{"formula": "CsScBr2Cl", "sg": "#123", "case": "under biaxial strain of +1.5% in the (110) plane", "xc": "PBEsol", "volume [Å3/atom]": 29.5}
{"formula": "aluminum tantalate", "sg": "#109", "observed": "AlTaO4 (C2/m): volume = 11.73 Å³/atom (diffraction)", "xc": "SevenNet-0 (machine-learned potential)", "volume [Å3/atom]": 10.6}
{"formula": "AgCuSnBi", "sg": "#25", "xc": "r²SCAN+D3(BJ)", "DOS within ~0.2 eV of EF [states/eV per atom]": 0.404}
{"formula": "Mg3CdO4", "sg": "Pm-3m", "case": "-1% biaxial strain in the (001) plane", "xc": "PBEsol", "remark": "doubtful", "orientationally averaged effective hole mass (harmonic average) [m_e]": 0.697}
{"formula": "TaNbAl6", "sg": "#12", "xc": "PBEsol", "crystal density [g/cm3]": 5.790, "nearest-neighbor distance averaged over all atoms [Å]": 2.704, "a-axis lattice constant [Å]": 9.353, "lattice parameter b [Å]": 3.827, "length of lattice vector c [Å]": 7.653, "β (conventional cell) [deg]": 114.2}
{"formula": "In4GaNSb4", "sg": "#8", "xc": "r2SCAN", "volume [Å3/atom]": 28.9}
{"formula": "KAu3S2", "sg": "#12", "xc": "PBE", "remark": "doubtful", "orientationally averaged effective hole mass (harmonic average) [m_e]": 1.887}
{"formula": "InB5N3As3", "sg": "#8", "xc": "vdW-DF-cx", "remark": "doubtful", "DOS within ~0.4 eV of EF [states/eV per atom]": 0.049}
{"formula": "GaAlO3", "sg": "#31", "case": "+1% (001) biaxial strain, out-of-plane dimension fixed", "observed": "GaAlO3 (alloy, R-3c): band gap = 6.45 eV (film, XPS energy-loss onset)", "xc": "r2SCAN", "calculated direct gap Eg,dir [eV]": 3.086}
{"formula": "Cd3SeTe2", "sg": "#164", "xc": "PET-MAD-S 1.6 (machine-learned potential)", "volume [Å3/atom]": 26.4}
{"formula": "YNi2Si2", "sg": "I4/mmm", "observed": "volume = 14.97 Å³/atom (diffraction)", "xc": "PBE", "volume [Å3/atom]": 15.0}
{"formula": "CdZnCl4", "sg": "#82", "xc": "AM05+U", "conduction-band effective mass [m_e]": 0.48}
{"formula": "WMoSe2Te2", "sg": "#156", "case": "under biaxial strain of -1% in the (0001) plane", "xc": "PBE+D3(BJ)", "calculated direct gap Eg,dir [eV]": 1.283}
{"formula": "GaAlP2", "sg": "Cm", "case": "Cm order with 44% unlike pairs", "xc": "PBEsol", "heat of formation [eV per atom]": -0.48}
{"formula": "PbSi7C8", "sg": "P3m1", "xc": "GFN1-xTB (tight binding)", "calculated direct gap Eg,dir [eV]": 2.412}
{"formula": "TiGeSi2O8", "sg": "#71", "xc": "LDA", "conduction-band effective mass [m_e]": 1.04}
{"formula": "SiGeC14", "sg": "#44", "xc": "GFN1-xTB (tight binding)", "volume [Å3/atom]": 7.1}
{"formula": "NbOS", "sg": "Cmmm", "case": "at 6 GPa", "xc": "LDA", "DOS within ~0.2 eV of EF [states/eV per atom]": 0.503}
{"formula": "zinc-blende cadmium sulphide", "case": "under biaxial strain of -0.75% in the (110) plane", "observed": "unstrained CdS (F-43m): volume = 24.81 Å³/atom (diffraction)", "xc": "PBEsol", "volume [Å3/atom]": 24.6}
{"formula": "trigonal tellurium", "observed": "volume = 33.94 Å³/atom (diffraction)", "xc": "SevenNet-l3i5 (machine-learned potential)", "volume [Å3/atom]": 35.3}
{"formula": "Cu2GaAlO4", "sg": "P-3m1", "case": "-3% biaxial strain in the (0001) plane", "xc": "r2SCAN", "calculated direct gap Eg,dir [eV]": 2.708}
{"formula": "MgGe2TiTe5", "sg": "P3m1", "case": "+2.25% shear strain between [1-100] and [0001]", "xc": "LDA", "net magnetic moment μ [μB/atom]": 0.00}
{"formula": "Sc2YAlO6", "sg": "#8", "xc": "PBEsol", "crystal density [g/cm3]": 4.194, "nearest-neighbor distance averaged over all atoms [Å]": 1.979, "a-axis lattice constant [Å]": 11.51, "lattice parameter b [Å]": 3.163, "length of lattice vector c [Å]": 6.831, "β (conventional cell) [deg]": 105.9}
{"formula": "indium monosulfide", "sg": "#12", "observed": "InS (orthorhombic, Pnnm): smallest direct gap = 2.58 eV (single crystal, 10 K, optical absorption)", "xc": "vdW-DF-cx", "calculated direct gap Eg,dir [eV]": 1.131}
{"formula": "Ti3W2Al11", "sg": "#99", "case": "-1.6% uniaxial deformation along [110]", "xc": "EAM (force field)", "E_strained − E_unstrained [meV per atom]": 1.358, "σ_uniaxial (tensile > 0) [GPa]": -1.657}
{"formula": "hafnium monosilicide", "sg": "#63", "observed": "HfSi (Pnma): volume = 16.97 Å³/atom (diffraction)", "xc": "PET-OMat-S (machine-learned potential)", "volume [Å3/atom]": 20.1}
{"formula": "ReSTe", "sg": "F-43m", "xc": "r2SCAN", "Poisson's ratio (Hill)": 0.251, "longitudinal sound velocity vl (polycrystalline) [km/s]": 4.046, "polycrystalline transverse sound velocity [km/s]": 2.334, "θD from the mean sound velocity [K]": 276.6}
{"formula": "Sn4SeSTe2", "sg": "#10", "xc": "PBEsol", "heat of formation [eV per atom]": -0.36}
{"formula": "Au2AgSn", "sg": "#187", "case": "under biaxial strain of +0.8% in the (0001) plane", "xc": "SevenNet-l3i5 (machine-learned potential)", "volume [Å3/atom]": 22.8}
{"formula": "cubic BaTiO3", "sg": "Pm-3m", "case": "-4.5% biaxial strain in the (001) plane", "observed": "unstrained BaTiO3 (Pm-3m): volume = 12.86 Å³/atom (diffraction)", "xc": "PBEsol", "volume [Å3/atom]": 11.9}
{"formula": "SrZn2Sb2", "sg": "#164", "case": "uniaxial ε_[11-20] = +3%, ε⊥ = 0", "xc": "PBEsol", "E_strained − E_unstrained [meV per atom]": 6.295, "σ_uniaxial (tensile > 0) [GPa]": 2.591}
{"formula": "CaSnNCl", "sg": "R3m", "xc": "PET-MAD-S 1.6 (machine-learned potential)", "heat of formation [eV per atom]": -1.17}